Calculations on a free-standing 2D crystal of CdCl2-type CoCl<sub>2</sub> (2 layers) with r²SCAN+rVV10 yield a highest spin magnetic moment among all atomic sites of 2.625 μB.

With DFT (PBEsol), we obtain for a sheet of BiInSe3 (remark: doubtful) a VBM depth below vacuum of 5.72 eV.

With PBE0@PBE, we obtain for low quartz (SiO<sub>2</sub>) a calculated minimum direct band gap of 8.870 eV. Experiment gives SiO2 (P42/mnm) an optical gap of 8.75 eV (single crystal, 290 K, optical absorption threshold).

With DFT (PBEsol), we obtain for a (11-20)-oriented surface of ScAlO<sub>3</sub> in #160 (6.4 Å film) an electron affinity (EA) of 2.02 eV.

With PBE+D3(BJ), we obtain for a free-standing 2D crystal of Hf<sub>2</sub>TiSnS<sub>8</sub> in #8 (1 layer) a hole effective mass m<sub>h</sub>* harmonically averaged over directions of 0.372 m_0.

Calculations on LaAsO<sub>4</sub> in #141 with DFT (PBE) yield a unit-cell edge length a of 7.472 angstrom, a c lattice constant of 6.616 angstrom, a mass density of 4.996 g/cm³, a mean nearest-neighbour distance of 1.849 angstrom and a mean nearest-neighbour (NN) distance of lanthanum for a coordination number of 8 of 2.523 angstrom.

Calculations on spinel CdAl<sub>2</sub>O<sub>4</sub> with r2SCAN meta-GGA yield a calculated largest eigenvalue gap in the neighborhood of the Fermi level of 3.237 eV and a calculated gap between the highest occupied and lowest unoccupied levels of 3.237 eV.

With DFT-LDA, we obtain for a free-standing 2D crystal of MnP<sub>2</sub>SnS<sub>6</sub> in #5 (1 layer) (remark: doubtful: it includes the strain energy of another functional's geometry) a ΔE<sub>f</sub> of -0.33 eV/atom.

With r2SCAN meta-GGA, we obtain for TaMo<sub>2</sub>SnS<sub>8</sub> in #187 a density of states N(E) averaged over approximately E<sub>F</sub> ± 0.4 eV of 0.194 states/eV per atom.

Calculations on a (11-20)-oriented surface of InGaAlP<sub>3</sub> in #156 (4.0 Å film) with WC (remark: doubtful: it includes the strain energy of another functional's geometry) yield a surface formation energy of 0.69 J m⁻².

With revPBE, we obtain for InGaAsN in #24 (remark: doubtful: it includes the strain energy of another functional's geometry) a ΔH<sub>mix</sub> relative to InGaAs<sub>2</sub> (P-4m2) and InGaN<sub>2</sub> (P-4m2) of 131.7 meV/atom.

With DFT (PBE), we obtain for nitrogen incorporated on the carbon sublattice in Nb<sub>2</sub>AlC MAX phase in #194 (1 in 8) (remark: doubtful: it includes the strain energy of another functional's geometry) a substitutional energy of -0.78 eV.

With DFT (PBE), we obtain for the (110) surface of SiSn in F-43m (4.3 Å film, hydrogen-capped) a calculated band-gap energy of 1.89 eV.

With DFT (PBEsol), we obtain for EuIn<sub>2</sub>Bi<sub>2</sub> in #164 a magnetic moment of 1.41 Bohr magnetons per atom.

Calculations on the neutral oxygen interstitial in C40 WSi<sub>2</sub> (27-atom cell, W-rich) with r2SCAN meta-GGA (remark: doubtful: it includes the strain energy of another functional's geometry) yield a defect formation energy of 1.40 eV.

With r²SCAN+rVV10, we obtain for IrWO<sub>5</sub> in #38 a density of states N(E) averaged over approximately E<sub>F</sub> ± 0.4 eV of 0.250 states/eV per atom.